Task: estimate the PBEsol result for trigonal In₆N₃PAs₂ (space group P3m1, trigonal).
Answer: DOS near EF (about ±0.4 eV) 0.146 states/eV per atom

Q: What does r²SCAN give for C14 Laves phase LuRe₂?
A: The volume per atom is 17.9 Å³/atom.

Q: What does BLYP give for Ni₂SiO₄ spinel?
A: The maximum site-projected spin moment is 1.564 μB.
As measured, Ni2SiO4 (Pnma) has an ordered moment of 2.08 μB (for Ni, the larger of two sites' moments, at 2 K, by neutron diffraction, on a powder).

Q: What does PET-OMAD-S (machine-learned potential) give for In substituting for Zn in Ir2Zn2Ga (space group P4/mbm) (1 in 12)?
A: The ΔE_sub is 0.06 eV.